Simulation summary

formula & symmetry & case & method & longitudinal acoustic velocity (polycrystalline average) [km/s] & transverse acoustic velocity vT in polycrystalline form [km/s] & θD^el [K] & measured \\
\hline
InAl2AsPSb & #5 & - & N12 & 5.051 & 2.807 & 318.4 & - \\
rock salt LiH & - & - & DFT-PBEsol & 10.75 & 7.308 & 1192 & longitudinal speed of sound 10.05 km/s (polycrystal, 298 K, 7Li isotope, ultrasound), transverse speed of sound 6.83 km/s (polycrystal, 298 K, 7Li isotope, Voigt average of single-crystal constants, ultrasound), Debye temperature 1083 K (300 K, from elastic constants, from ultrasonic elastic constants) \\
NaLiHgSiSe4 & #82 & - & DFT-PBEsol & 3.123 & 1.304 & 148.9 & - \\
pyrite-type RuS2 & #205 & at 6 gigapascals & PET-OMAD-S (machine-learned potential) & 7.644 & 4.433 & 607.5 & - \\